## K2MgH3F (space group Immm), at 4.5 GPa
DFT (r2SCAN) results
remark: without LO-TO splitting
ω_max(Γ): 1470 cm⁻¹

## Cd₄SeTe₅Zn₂ (space group P3m1, no. 156), -3% (0001) biaxial strain
Stillinger-Weber (force field) results
E_strain: 16.18 meV atom⁻¹
average in-plane stress (tensile positive): -2.751 GPa

## MoAuAl (space group I4mm), on the lattice of NbAuAl
hybrid DFT (HSE06) results
calculated bandgap energy: 0.00 eV

## Nb4AsP3 (space group Pmm2), -3% biaxial strain in the (001) plane
DFT (r2SCAN) results
min. optical phonon freq. at Γ (imag. as negative): 82.52 cm⁻¹

## BaAg3Pb (space group Fmm2)
r²SCAN+SOC results
DOS near EF (about ±0.4 eV): 0.411 states/eV per atom

## chalcopyrite-type P₂SiZn
WC results
cell volume per atom: 19.1 Å3/atom

## AgAlSe₈Tl₄ (space group P4̄2m, no. 111)
optPBE-vdW results
remark: without LO-TO splitting
ω_max(Γ): 336 cm⁻¹

## CNTiV (space group R3m, no. 160)
GFN1-xTB (tight binding) results
min. optical phonon freq. at Γ (imag. as negative): 185.8 cm⁻¹

## LuCoC2 (space group Amm2), +2.25% shear strain between [001] and [010]
DFT (PBEsol) results
remark: doubtful
mean Fermi velocity ⟨vF⟩: 2.514 10⁵ m/s

## V2SiO5 (space group I41/amd)
DFT (PBEsol) results
S-wave velocity of the polycrystalline material: 4.673 km s⁻¹
ΘD (elastic): 700.5 K

## CoGeHfMn (space group F4̄3m, no. 216)
PBEsol+DMFT results
largest screened d-shell local moment in the paramagnetic phase: 0.250 Bohr magnetons
largest instantaneous d-electron local moment: 1.810 Bohr magnetons

## hexagonal SeZn, P = 1 GPa
PBE0 results
calculated smallest direct gap: 3.059 eV
lab value: SeZn (P63mc): band gap 2.87 eV (at 15 K, by transmission spectroscopy, on a single crystal)

## CsLaTeSe (space group R3m)
PET-MAD-S 1.6 (machine-learned potential) results
cell volume per atom: 39.7 Å3/atom

## BiCsF₆Rb₂ (space group R3, no. 146)
PET-MAD-S 1.6 (machine-learned potential) results
min. optical phonon freq. at Γ (imag. as negative): 60.77 cm⁻¹

## ordered Zr₀.₅Ti₁.₅C (space group Pm, no. 6)
PET-OMat-S (machine-learned potential) results
cell volume per atom: 14.3 Å3/atom

## BeCN₂ (space group I4̄m2, no. 119), uniaxial strain ∥ [001]: -2%
DFT (PBEsol) results
E_strain: 4.675 meV atom⁻¹
uniaxial stress σ (positive in tension): -7.673 GPa

## KAgF2 (space group R-3m)
DFT (PBEsol) results
min. optical phonon freq. at Γ (imag. as negative): 91.41 cm⁻¹

## L10 PtV
PBEsol+DMFT results
largest screened d-shell local moment in the paramagnetic phase: 0.356 Bohr magnetons
largest instantaneous d-electron local moment: 1.943 Bohr magnetons
quasi-particle mass in units of the bare band mass: 1.400

## FeGa₁₂Ru₃ (space group Amm2, no. 38)
hybrid DFT (HSE06) results
maximum zone-centre phonon frequency ω_max of the modelled cell: 328.9 cm⁻¹
formation energy referenced to the P42/mnm phases of FeGa₃ and RuGa₃: 3.824 meV atom⁻¹

## O₄Ru (space group C2/c, no. 15)
r²SCAN+D3(BJ)-ATM+SOC results
calculated smallest direct gap: 2.746 eV

## Sc2InAlN4 (space group P4mm)
mBJ results
harmonic average of the effective mass of holes over crystal directions: 0.664 m_e

## AlFe (space group Cmcm, no. 63)
RPA@PBEsol results
remark: doubtful: it includes the strain energy of another functional's geometry
enthalpy of formation: -0.11 eV/atom
lab value: AlFe (Pm-3m): formation enthalpy -51.04 kJ/mol (298 K)

## Sr3Sc2O7 (space group I4/mmm), on the lattice of Ba3Sc2O7
MACE-MPA-0 (machine-learned potential) results
min. optical phonon freq. at Γ (imag. as negative): -70.24 cm⁻¹

## F₄FeLi (space group Cmmm, no. 65)
PBE0 results
calculated bandgap energy: 5.38 eV

## Al₂Au₂SSe₃ (space group C2, no. 5)
SOGGA11 results
remark: doubtful: it relaxed to a cell whose proportions differ from the given one's by over 8%
min. optical phonon freq. at Γ (imag. as negative): 49.16 cm⁻¹
⟨ε∞⟩: 5.149
directionally averaged long-wavelength refractive index: 2.269

## Al₅Si₃Sr₂ (space group P4̄m2, no. 115)
DFT (PBEsol) results
enthalpy of formation: -0.21 eV/atom

## CMgY₃ (space group Pm3̄m, no. 221)
hybrid DFT (HSE06) results
cell volume per atom: 24.9 Å3/atom

## HfRuTe (space group F-43m)
hybrid DFT (HSE06) results
calculated bandgap energy: 0.79 eV

## Ge₄MoTi (space group C2/m, no. 12), with the lattice vectors of VMoGe₄
DFT (PBEsol) results
resistivity ρ at 300 K: 13.7 μΩ·cm

## BaBiO₆Sb (space group P312, no. 149)
HSE06+BSE results
EB of the lowest-lying direct exciton: 0.847 eV
E_opt (first bright exciton): 2.812 eV

## AgLaSn (space group F4̄3m, no. 216)
DFT (PBEsol) results
cell volume per atom: 27.2 Å3/atom

## Ag₂GaGeSr (space group Imm2, no. 44)
AM05 results
remark: doubtful: it includes the strain energy of another functional's geometry
enthalpy of formation: -0.31 eV/atom